First-principles data

| crystal | symmetry | case | functional | theoretical smallest valence-to-conduction band gap at the same k-point [eV] | lab value |
|---|---|---|---|---|---|
| InNaBr₄ | R3̄m | - | PBE0@PBE | 2.868 | - |
| ordered In₀.₁₂₅Al₀.₈₇₅N | P4/mmm | +1% biaxial strain in the (001) plane | PBE+D3(BJ) | 3.339 | - |
| marcasite-type RuTe2 | Pnnm | +2.4% uniaxial strain along [100] | HSE06@PBE | 1.557 | - |
| ReO3-type WO₃ | - | - | HSEsol | 2.795 | WO3 (P21/c): smallest direct gap 3.5 eV (direct optical gap, photoelectrochemical) |
| Al₅GaN₆ | P31m | +2% biaxial strain in the (11-20) plane, other dimensions held | HSE06@PBE | 4.607 | - |
| BiTl₃Cl₆ | Fm3̄m | - | rSCAN | 2.166 | - |
| BaSiO₃ | Amm2 | -1% biaxial strain in the (001) plane | RPBE | 3.224 | - |
| rock-salt SrTe | Fm-3m | - | rSCAN | 2.883 | smallest direct gap 3.6 eV (optical spectroscopy) |
| SnTiS₄ | - | atomically thin sheet, +2.4% biaxial strain in its plane | r²SCAN | 0.978 | - |
| LiC | Immm | -2.25% biaxial strain in the (100) plane, other dimensions held | PBE0@PBE | 5.422 | - |
| ordered Hf₀.₅Ti₀.₅O₂ | P4̄m2 | - | DFT-LDA | 2.438 | - |
| Zn₃LuPAs₂ | P6̄m2 | +0.5% uniaxial strain along [0001] | PBE0@PBE | 2.381 | - |
| Hf₂ScRbO₆ | Amm2 | - | GGA-PBE | 3.627 | - |
| ordered HfS₁.₅Se₀.₅ | - | atomically thin sheet, +3% uniaxial strain in its plane, at right angles to a shortest lattice vector | GGA-PBE | 1.019 | - |
| TiSiC2 | P3m1 | -1% biaxial strain in the (0001) plane | HSE | 2.196 | - |
| Ga2AlN3 | Cm | +4.5% biaxial strain in the (100) plane | HSE06@PBE | 3.087 | Ga2AlN3 (alloy, P63mc): band gap 4.09 eV (film, photoluminescence peak) |